First-principles data

CsGdZnTe3 in Cmcm / optB86b-vdW / volume 35.7 A^3/atom; vs expt.: volume 35.98 Å³/atom (153 K, diffraction)
sinoite (disilicon dinitride oxide) / r2SCAN / volume 11.8 A^3/atom; vs expt.: volume 11.70 Å³/atom (diffraction)
spinel cobalt(II) chromite in Fd-3m / optB88-vdW / volume 10.3 A^3/atom; vs expt.: volume 10.34 Å³/atom (diffraction)
Rb4Ge(P2Se6)2 in Pca21 / HSE06 / volume 33.3 A^3/atom; vs expt.: volume 30.18 Å³/atom (293 K, diffraction)
antifluorite dipotassium selenide in Fm-3m / optB88-vdW / volume 37.2 A^3/atom; vs expt.: volume 37.69 Å³/atom (diffraction)
Hg7InS6Cl5 in P-1 / PBE0 / volume 27.2 A^3/atom; vs expt.: volume 25.02 Å³/atom (293 K, diffraction)
In4(P2S6)3 in P21/c / rev-vdW-DF2 / volume 22.5 A^3/atom; vs expt.: volume 22.39 Å³/atom (diffraction)
mohite (dicopper tin trisulfide) / BEEF-vdW / volume 21.1 A^3/atom; vs expt.: volume 20.06 Å³/atom (293 K, diffraction)
NdAlGe in I41md / revTPSS / volume 21.7 A^3/atom
monazite-type strontium selenate / B3LYP / volume 15.2 A^3/atom; vs expt.: volume 14.52 Å³/atom (diffraction)
brownmillerite-type Sr2Co2O5 in Ima2 / PBE0 / volume 13.3 A^3/atom; vs expt.: volume 13.36 Å³/atom (diffraction)
tetragonal SrC2 in I4/mmm / MACE-MPA-0 (a learned potential that was trained on PBE), at its own relaxed structure and not DFT's / volume 18.9 A^3/atom; vs expt.: volume 19.09 Å³/atom (diffraction)
MnP-type PtGe in Pnma / revPBE+D3 / volume 16.0 A^3/atom; vs expt.: volume 16.14 Å³/atom (diffraction)
Pd2In3 in P-3m1 / vdW-DF2 / volume 23.6 A^3/atom
elemental bismuth-I / revPBE+D3 / volume 33.8 A^3/atom; vs expt.: volume 35.07 Å³/atom (78 K, diffraction)
orthorhombic gadolinium scandium oxide / rVV10 / volume 12.8 A^3/atom; vs expt.: volume 12.47 Å³/atom (diffraction)
K4Si23 clathrate / revPBE+D3 / volume 19.6 A^3/atom; vs expt.: volume 20.24 Å³/atom (diffraction)
rock-salt ZrC in Fm-3m / r2SCAN / volume 13.1 A^3/atom; vs expt.: volume 12.98 Å³/atom (298 K, diffraction)
Zr2InC MAX phase in P63/mmc / RPBE / volume 18.9 A^3/atom
Ba3Sr2Ti5O15 in C2/m / vdW-DF3-opt2 / volume 12.4 A^3/atom
tetragonal lanthanum carbide / revPBE+D3 / volume 16.6 A^3/atom; vs expt.: volume 16.95 Å³/atom (diffraction)
rhombohedral arsenic / RPBE (remark: it relaxed far from the starting structure) / volume 41.4 A^3/atom; vs expt.: volume 21.53 Å³/atom (diffraction)
Cs2CdSn3Se8 in P212121 / optB86b-vdW / volume 33.3 A^3/atom; vs expt.: volume 33.44 Å³/atom (293 K, diffraction)
cubic indium monoarsenide in F-43m / PBE+D3 / volume 28.5 A^3/atom; vs expt.: volume 27.79 Å³/atom (diffraction)